{"compound": "Nb2SC MAX phase", "system": "(11-20) surface, 6.5 Å thick layer", "method": "DFT (PBE)", "electron work function [eV]": 4.08}
{"compound": "VRuSi", "space_group": "F-43m, cubic", "system": "(110) surface, 8.0 Å thick layer", "method": "DFT (PBEsol)", "surface energy per unit area [J/m²]": 2.10}
{"compound": "ordered Hg0.25Zn0.75S", "space_group": "Cm, monoclinic", "system": "(010) surface, 3.9 Å thick layer", "method": "HSE06@PBE", "computed bandgap [eV]": 3.55}
{"compound": "trirutile-type MgBi2O6", "system": "(100) surface, 4.9 Å thick layer", "method": "r²SCAN0", "computed bandgap [eV]": 3.15, "expt.": "bulk MgBi2O6 (P42/mnm): optical gap 1.8 eV (diffuse reflectance)"}
{"compound": "ReMoW2S8", "system": "sheet", "method": "GFN1-xTB (tight binding)", "mean density of states in a window of roughly ±0.4 eV centred on EF [states/eV per atom]": 0.252}
{"compound": "BiSb3Se4Te2", "space_group": "Pm, monoclinic", "method": "PET-OMAD-S+D3(BJ) (machine-learned potential)", "Hill shear modulus [GPa]": 22.30, "polycrystalline Young's modulus (Hill) [GPa]": 57.84, "Poisson's ratio νH in the Hill approximation": 0.297}
{"compound": "CaAsTe3", "space_group": "R-3, rhombohedral", "system": "sheet, 1L nanosheet", "method": "PBE+D3(BJ)", "cleaving energy [J/m²]": 0.30}
{"compound": "ordered InP0.6Sb0.4", "space_group": "I-4m2, tetragonal", "system": "(100) surface, 4.3 Å thick layer", "method": "PET-OMAD-S (machine-learned potential)", "surface energy per unit area [J/m²]": 0.47}
{"compound": "rocksalt BaS", "space_group": "Fm-3m, cubic", "method": "PBE0@PBE", "computed bandgap [eV]": 3.75, "expt.": "band gap 3.81 eV (NaCl type, single crystal, 2 K, indirect, X conduction band to Gamma valence band)"}
{"compound": "corundum-type In2O3", "space_group": "R-3c", "system": "(0001) surface, 9.7 Å film", "method": "HSE06 hybrid DFT", "computed bandgap [eV]": 2.87, "expt.": "bulk In2O3 (corundum type, R-3c): band gap 3.0 eV (approximate)"}
{"compound": "HfPtSe2Te2", "space_group": "Pm, monoclinic", "system": "sheet, 1L nanosheet", "method": "DFT-LDA", "cleaving energy [J/m²]": 0.38}
{"compound": "YAlO3", "system": "(11-20) film, approximately 11 Å thick", "method": "revPBE", "electron affinity (EA) [eV]": 2.23}
{"compound": "Si3CGe2", "space_group": "P3m1, trigonal", "system": "substitutional antimony on the germanium site (site 1 of 2), 1 in every 8 substituted", "method": "r2SCAN meta-GGA", "mean density of states in a window of roughly ±0.4 eV centred on EF [states/eV per atom]": 0.149}
{"compound": "Ba4Mg2In2Si3Ge", "space_group": "Fmm2", "system": "neutral Ge-on-Mg antisite (next to 1 Ge and 2 Si), 24-atom cell", "method": "DFT (PBEsol)", "mean density of states in a window of roughly ±0.4 eV centred on EF [states/eV per atom]": 0.409}
{"compound": "ordered Sn0.8Ge0.2S0.6Te0.4", "space_group": "R3m, rhombohedral", "method": "DFT-LDA", "remark": "doubtful: the gap is so narrow that the bands may be crossed or inverted", "computed bandgap [eV]": 0.12}
{"compound": "BiSb3Se3Te3", "space_group": "Pm, monoclinic", "system": "sheet, 1L nanosheet", "method": "HSE06@PBE", "computed Eg^dir [eV]": 1.361}
{"compound": "alpha-Sn", "space_group": "Fd-3m", "system": "(001) surface, 13.1 Å film, hydrogen-capped", "method": "DFT (PBE)", "computed Eg^dir [eV]": 0.196, "expt.": "bulk Sn (Fd-3m): band gap 0 eV (at an unstated temperature)"}
{"compound": "MgTaNbO6", "space_group": "P-42_1m, tetragonal", "system": "(100) surface, 9.5 Å thick layer", "method": "DFT (PBEsol)", "average nearest-neighbor distance [Å]": 1.909, "extent of the slab's atomic coordinates along the surface normal [Å]": 9.217, "minimum nearest-neighbour distance [Å]": 1.789}
{"compound": "ScGe2SbS5", "space_group": "P3m1, trigonal", "method": "r2SCAN meta-GGA", "remark": "doubtful", "electron effective mass [m₀]": 0.85}
{"compound": "ordered Ga0.5Al0.5P0.5Sb0.5", "space_group": "R3m, rhombohedral", "system": "(11-20) surface, 6.2 Å thick layer", "method": "revPBE", "remark": "doubtful: it includes the strain energy of another functional's geometry", "surface energy per unit area [J/m²]": 0.45}
{"compound": "SrGeMoO6", "space_group": "P312, trigonal", "method": "PET-OMat-S (machine-learned potential)", "Hill shear modulus [GPa]": 41.60, "polycrystalline Young's modulus (Hill) [GPa]": 109.3, "elastic stiffness constant C11 [GPa]": 216.4, "elastic stiffness constant C12 [GPa]": 104.8, "elastic stiffness constant C13 [GPa]": 48.16, "elastic stiffness constant C33 [GPa]": 114.1}
{"compound": "Ta3N5", "space_group": "Cmcm, orthorhombic", "method": "HSE06@PBE", "computed bandgap [eV]": 2.41}
{"compound": "GeHf3O8", "space_group": "P-4m2, tetragonal", "system": "neutral hafnium vacancy (site 2 of 2), 24-atom supercell", "method": "WC", "computed largest energy gap near the Fermi level [eV]": 3.185, "computed energy separation between the highest filled and lowest empty states [eV]": 0.025}
{"compound": "ZrTiCoSi2", "space_group": "I-4m2", "system": "Hf substituting for Zr, 1 in 5", "method": "MACE-MPA-0 (machine-learned potential)", "substitution energy [eV]": 0.32}